Computed values

CsRb4Cl5 (Immm)
functional: r2SCAN+D3(BJ)-ATM
remark: doubtful
m_h* (harmonic average over directions): 1.612 mₑ

In2Ga3AsBi4 (Imm2)
functional: DFT (r2SCAN)
mass density: 6.891 g/cc
⟨d_NN⟩: 2.723 angstrom
cell parameter a: 4.500 angstrom
b-axis lattice constant: 4.513 angstrom
unit-cell parameter c: 32.03 angstrom
mean distance between the bismuth site and the 4 closest atoms: 2.799 angstrom

MgNb₂Ir₃ (P4/mmm, No. 123)
functional: HISS
remark: without LO-TO splitting
top zone-centre optical mode: 335 1/cm

Mn5Ga (Cmmm)
functional: MACE-MPA-0 (machine-learned potential)
remark: doubtful: it relaxed to a cell whose proportions differ from the given one's by over 8%
bulk modulus: 160 GPa

ZnGa₆SiN₈ (P-42m, No. 111)
functional: DFT (PBEsol)
static ε_r: 10.9

MgCd₃Zn₂Se₆ (P3m1, No. 156)
functional: PET-OMat-S (machine-learned potential)
lowest Γ-point phonon frequency excluding acoustic modes (imaginary reported as negative): 24.18 1/cm

HfPdCu₄ (F-43m, No. 216)
functional: WC
electronic density of states near the Fermi level (within about 0.2 eV): 0.479 states/eV per atom

BaTeO₃ (P2₁/m, No. 11)
functional: rev-vdW-DF2
computed lowest direct bandgap: 2.814 eV
experiment: smallest direct gap = 3.8 eV (powder, diffuse reflectance)

MgZn₂Se₃ (P31m, No. 157)
functional: DFT (r2SCAN)
m_h* (harmonic average over directions): 0.385 mₑ

La2FeCoO6 (R-3)
functional: optB88-vdW+SOC
maximum local spin moment: 3.572 μ_B
maximum absolute m_orb over all atomic sites: 0.041 μ_B

Bi₂O₂S (Pnnm, No. 58), at a pressure of 4 GPa
functional: DFT (r2SCAN)
atomic volume: 17.0 A^3/atom

Ba₄SbICl₄ (Cm, No. 8), +1% [010] uniaxial strain
functional: DFT (r2SCAN)
lowest Γ-point phonon frequency excluding acoustic modes (imaginary reported as negative): 38.28 1/cm
mean clamped-ion dielectric constant: 3.851
zero-frequency electronic refractive index (directional average): 1.962

AgYS₂ (I4₁/amd, No. 141)
functional: hybrid DFT (HSE06)
conduction-band effective mass: 0.27 mₑ

HfZrCSe (P-6m2, No. 187)
functional: DFT (PBEsol)
electronic density of states near the Fermi level (within about 0.2 eV): 0.177 states/eV per atom
VRH shear modulus G: 119.2 GPa
VRH-averaged elastic modulus E: 289.8 GPa
C11: 302.2 GPa
C12: 85.67 GPa
C13: 108.3 GPa

SrMg₂P₂O₈ (R-3, No. 148)
functional: DFT (PBEsol)
remark: without LO-TO splitting
top zone-centre optical mode: 1160 1/cm

ordered CdS₀.₂₅Se₀.₇₅ (Pm, No. 6), +1.6% (001) biaxial strain
functional: hybrid DFT (HSE06)
longest S–X distance (X = first-shell neighbor): 2.597 angstrom
out-of-plane strain normal to (001): -1.662 %

In₄AsN₃ (Pm-3m, No. 221)
functional: HISS
atomic volume: 14.9 A^3/atom

Ni₄InSb (C2/m, No. 12)
functional: DFT (r2SCAN)
electronic density of states near the Fermi level (within about 0.2 eV): 0.606 states/eV per atom

MgSn₄SeTe₄ (I4mm, No. 107)
functional: DFT-LDA
atomic volume: 28.7 A^3/atom

Pt₂Al₃ (I4/mmm, No. 139)
functional: hybrid DFT (HSE06)
remark: without LO-TO splitting
top zone-centre optical mode: 420 1/cm

CaC₂-II (C2/c, No. 15)
functional: DFT (PBEsol)
VRH shear modulus G: 17.92 GPa
VRH-averaged elastic modulus E: 48.46 GPa
VRH Poisson's ratio: 0.352
longitudinal sound speed in the polycrystalline material: 5.879 km/s
polycrystalline shear wave velocity: 2.807 km/s

PbO (P2₁3, No. 198)
functional: PET-OMat-S (machine-learned potential)
orientation-averaged phonon thermal conductivity at 300 K: 4.347 W m-1 K-1
average lattice thermal conductivity of the isotopically pure crystal at 300 K: 4.354 W m-1 K-1
experiment: PbO (phase not stated): thermal conductivity = 2.77 W/(m K) (ceramic, 311 K, bulk density 7.98 g/cm3, not fully dense)

Fe6ZnGe (P4/mmm), -1.6% biaxial strain in the (001) plane
functional: SevenNet-0 (machine-learned potential)
remark: without LO-TO splitting
top zone-centre optical mode: 226 1/cm

TaAg2Ga3 (P4mm), on the lattice of TaAg2Al3
functional: DFT (r2SCAN)
remark: doubtful
electronic density of states near the Fermi level (within about 0.2 eV): 0.414 states/eV per atom